DFT results

Task: estimate the rev-vdW-DF2 result for tetragonal LiO2Sb (P4mm, tetragonal) (-0.8% [110] uniaxial strain) (remark: without LO-TO splitting).
Answer: highest zone-center phonon 535 cm-1

Q: What does HSE06@PBE give for hexagonal SSeW (P-6m2, hexagonal) ((0001)-plane biaxial strain: +2.4%)?
A: The calculated band gap is 0.9 eV.
In the lab, SSeW (P3m1) shows an optical gap of 1.89 eV (film, 1 layer, 4 K, reflectance contrast and photoluminescence).

Q: What does PBE0@PBE give for 10H-SZn (-1% [11-20] uniaxial strain)?
A: The calculated band gap is 4.1 eV.
When unstrained SZn (phase not stated) is measured, the band gap is 3.67 eV.

Task: estimate the PW91 result for monoclinic O5TaV (P21/m, monoclinic) ((100)-plane biaxial strain: -1%).
Answer: calculated smallest direct gap 1.817 eV

Task: estimate the DFT (PBE) result for CoRh2O4 (Fd-3m) (-2.25% biaxial strain in the (001) plane).
Answer: magnetic moment 0.4 μB/atom

Task: estimate the PET-OMat-S (machine-learned potential) result for C3Si (P3m1).
Answer: formation energy 0.4 eV/atom

Task: estimate the rev-vdW-DF2 result for trigonal Bi2GeSb2Te7 (P-3m1, trigonal).
Answer: formation energy -0.2 eV/atom

Task: estimate the DFT (PBE) result for L11 CoPt (magnetic moments reversed on every other (11-20) plane).
Answer: density of states within about 0.4 eV of the Fermi level 1.832 states/eV per atom and largest spin moment on one atom 1.503 μB
As measured, CoPt (CuAuI type, P4/mmm) has an ordered moment of 1.6 μB (for Co, atomically ordered).